Simulation summary

Compound, System, Theory, Density of states within about 0.2 eV of the Fermi level [states/eV per atom], Mean Fermi velocity [10⁵ m/s], Drude plasma energy (mean over directions) [eV], "Resistivity times mean free path, ρλ (mean over directions) [10⁻¹⁶ Ω m²]", measured
bcc molybdenum, under 6 GPa pressure, PBE, 0.627, 7.978, 8.774, 5.898, "Mo (Im-3m): product of resistivity and mean free path 7.7 10⁻¹⁶ Ω m² (film, 295 K, by Fuchs' model, Fuchs-Sondheimer fit of resistivity against thickness); Mo (Im-3m) at ambient pressure: plasma energy 7.46 eV (Drude fit by eye to infrared optical constants)"